Computed values

Task: estimate the OFR2 result for EuGe2-type BaSi2 (P = 2 GPa) (remark: doubtful).
Answer: average electron speed at the Fermi level 5.492 10⁵ m/s

Task: estimate the DFT (LDA) result for HfZrGe2O8 (I-4m2).
Answer: calculated band gap 4.3 eV

Task: estimate the DD-PBE0 result for tetragonal Li4Rb2KCsTe4 (I4mm) (ε_biax = -1.5% in the (001) plane).
Answer: calculated band gap 3.7 eV

Task: estimate the DFT-PBEsol result for orthorhombic intermetallic ZnCuAl (Ama2) (remark: without LO-TO splitting).
Answer: top zone-centre optical mode 308 1/cm

Task: estimate the r2SCAN+rVV10 result for tetragonal InBN2 (P-4m2).
Answer: mean atomic volume 10 Å^3/atom

Q: What does DFT-PBEsol give for rhombohedral Al5In2P3As4 (R3m)?
A: The electron band mass is 0.33 m_e.

Task: estimate the DFT-HSE06 result for B3As2Sb (I-4m2) (at 10 GPa).
Answer: calculated lowest direct bandgap 1.495 eV

Task: estimate the DFT-PBEsol result for monoclinic lithium niobium oxide LiNb3O8 (Cm) (P = 8 GPa).
Answer: mean atomic volume 12 Å^3/atom
In the lab, LiNb3O8 (P21/c) at ambient pressure shows a volume of 11.40 Å³/atom (diffraction).